Simulation summary

Ge2Si5 [C2/m]; PBEsol; unit-cell edge length a 6.729 angstrom; unit-cell parameter b 3.885 angstrom; lattice constant c 22.28 angstrom
orthorhombic gold(III) oxide [Fdd2, orthorhombic]; PBEsol; unit-cell edge length a 10.47 angstrom; unit-cell parameter b 12.83 angstrom; lattice constant c 3.921 angstrom; crystal density 11.14 g/cm³; average distance from each atom to its closest neighbor 1.982 angstrom; shortest interatomic distance d_min 1.962 angstrom; vs experiment: a = 10.52, b = 12.827, c = 3.838 Å (diffraction, on the paper's own axes), density = 10.61 g/cm³
trigonal Mo₄SSe₇ [P3m1, trigonal], P atom occupying a Se lattice site (site 3 of 7), 1 of 21 replaced; PBE+D3(BJ); unit-cell edge length a 3.262 angstrom; lattice constant c 24.96 angstrom; avg. dopant–NN distance (3 neighbors) 2.412 angstrom; relative change in volume per atom -1.217 %
rock-salt nickel oxide, Cu atom occupying a Ni lattice site, 6.25% Cu doping; PBE (remark: not the ground state); unit-cell edge length a 4.213 angstrom; avg. dopant–NN distance (6 neighbors) 2.177 angstrom; relative change in volume per atom 0.017 %
triclinic Zn₆STe₅ [P1, triclinic]; r2SCAN; unit-cell edge length a 5.981 angstrom; unit-cell parameter b 7.333 angstrom; lattice constant c 8.483 angstrom; crystal density 5.473 g/cm³; average distance from each atom to its closest neighbor 2.519 angstrom; mean interatomic distance between sulfur and its 4 nearest neighbouring atoms 2.384 angstrom
zinc-blende MgSe [F-43m]; r2SCAN; unit-cell edge length a 5.939 angstrom
Sc2BiFeO6 [R3]; PBE; unit-cell edge length a 5.487 angstrom; lattice constant c 14.48 angstrom
L10 PdPt; PBEsol; unit-cell edge length a 2.753 angstrom; lattice constant c 3.888 angstrom; crystal density 16.99 g/cm³; average distance from each atom to its closest neighbor 2.751 angstrom; shortest interatomic distance d_min 2.751 angstrom